Calculated properties

crystal	space group	functional	result	experiment
ErGe₂Ni₂	No. 139	r2SCAN	formation energy from the elements -0.70 eV per atom	-
CaCu5-type Cu₅Sr(112̄1) surface	-	r2SCAN	surface formation energy 1.09 J m⁻²	-
C–Ge in Ga30In6N36	-	HSE06 momentum matrix elements and transition energies	radiative electron trapping coefficient 3.55 10⁻¹³ cm³/s	-
mertieite (Pd₈Sb₃)	-	r2SCAN	V/N 16.7 Å^3/atom	volume 16.37 Å³/atom (diffraction)